PBE0@PBE run on LiBiO3 (R-3c), on the lattice of LiNbO3 finished: calculated smallest direct gap = 3.243 eV; vs experiment: unstrained LiBiO3 (Pccn): optical gap 1.8 eV (diffuse reflectance)
PBE0@PBE run on ordered In0.5Ga0.5N (P3m1), [11-20] axis strained uniaxially by -3% finished: calculated smallest direct gap = 1.863 eV; vs experiment: In0.5Ga0.5N (alloy, wurtzite, P63mc): band gap 1.75 eV (film, 295 K, optical absorption)
WC run on CdHgS2 (P3m1) (remark: doubtful: the gap is so narrow that the bands may be crossed or inverted) finished: calculated smallest direct gap = 0.141 eV
PBE+D2 run on ScIn3N4 (P-43m) finished: calculated smallest direct gap = 1.202 eV
rev-vdW-DF2 run on CdSnCl4 (C2/m) finished: calculated smallest direct gap = 3.135 eV
PBE0@PBE run on Y2O3 (P21/m), -0.75% biaxial strain in the (010) plane finished: calculated smallest direct gap = 5.275 eV; vs experiment: unstrained Y2O3 (Ia-3): band gap 5.6 eV (approximate value)
PBE0@PBE run on alpha-MoO3, applied [010]–[100] shear of +5.4% finished: calculated smallest direct gap = 4.947 eV; vs experiment: MoO3 (orthorhombic alpha-MoO3, Pnma): smallest direct gap 3.2 eV (nanostructure, diffuse reflectance spectroscopy)
r2SCAN run on MgCd2S3 (P63mc), under an applied pressure of 4.5 GPa finished: calculated smallest direct gap = 2.307 eV